First-principles data

formula & space group & system & functional & mean atomic volume [Å³ per atom] & measured \\
\hline
Al$_2$As$_3$In$_3$N$_2$ & R3m & (0001) in-plane biaxial strain of +2.4% & DFT (r2SCAN) & 21.4 & - \\
Cu8Ge & I4/mmm & +1% biaxial strain in the (001) plane & DFT-PBEsol & 11.9 & - \\
CaMgSb & I4/mmm & uniaxial [001] strain of -3% & DFT-PBEsol & 25.5 & - \\
In$_4$NSb$_3$ & P3m1 & - & TM & 29.2 & - \\
Bi$_2$ClITe$_2$ & P3m1 & - & rev-vdW-DF2 & 35.6 & - \\
CsIrS2 & R3m & - & DFT-PBEsol & 21.8 & - \\
L21 AlCo$_2$Mn & - & (001) in-plane biaxial strain of +1.5% & DFT-PBEsol & 11.3 & - \\
C54 TiGe2 & Fddd & +1% uniaxial strain along [100] & DFT-PBEsol & 15.6 & unstrained TiGe2 (Fddd): volume = 15.97 Å³/atom (diffraction) \\